C8H6FNO (P21): calculated and measured properties

Volume. Experiment gives 10.16 Å³/atom (180 K, diffraction). Calculations give 9.6 Å³/atom with r2SCAN+rVV10.